Computed values

Q: What does rev-vdW-DF2 give for VZrCrRu (No. 99) (remark: doubtful: it includes the strain energy of another functional's geometry)?
A: The ΔH$_f$ is -0.14 eV atom⁻¹.

Q: What does DFT-PBEsol give for Ag2CdSnTe4 (I-42m)?
A: The lowest q = 0 optical phonon frequency ν$_{opt}$ (minus sign if imaginary) is 28.16 cm^-1.

Task: estimate the rVV10 result for ThSe$_2$Cl$_2$ (No. 12) (ε$_{biax}$ = +3% in the (001) plane, all other strains zero).
Answer: energy relative to the unstrained structure 11.82 meV/atom and avg. in-plane stress (+ = tension) 2.008 GPa

Q: What does DFT-HSE06 give for BaZnCu$_2$ (No. 12)?
A: The calculated E$_{gap}$ is 0.00 eV.

Q: What does DFT-r2SCAN give for SiC (Imm2) (+1.5% biaxial strain in the (010) plane)?
A: The volume is 11.2 Å³/atom.
Experimentally, unstrained SiC (R3m) has a volume of 10.33 Å³/atom (diffraction).

Task: estimate the DFT-PBEsol result for MnIn$_{12}$ (No. 204).
Answer: volume 24.0 Å³/atom

Task: estimate the DFT (LDA) result for HfCoGe$_2$ (No. 129) (ε$_{biax}$ = +4.5% in the (110) plane, all other strains zero).
Answer: DOS near E$_F$ (about ±0.2 eV) 0.587 states/eV per atom

Task: estimate the DFT-HSE06 result for Mg4VO5 (I4/m) (remark: not the ground state; doubtful).
Answer: hole eff. mass (directional harmonic avg.) 2.565 mₑ

Q: What does DFT-r2SCAN give for Al$_2$NP (No. 26)?
A: The CBM effective mass is 0.26 mₑ.

Q: What does vdW-DF3-opt2 give for SrAg2PbGe (C2)?
A: The DOS near E$_F$ (about ±0.4 eV) is 0.328 states/eV per atom.

Q: What does GFN1-xTB (tight binding) give for zincblende SiGe (No. 216) (biaxial ε$_∥$ = +1.2%, (111) plane)?
A: The volume is 23.5 Å³/atom.

Task: estimate the DFT-r2SCAN result for InAl$_7$N$_5$AsP$_2$ (No. 6) (uniaxial strain ∥ [010]: +2%).
Answer: calculated E$_{gap}$ 0.27 eV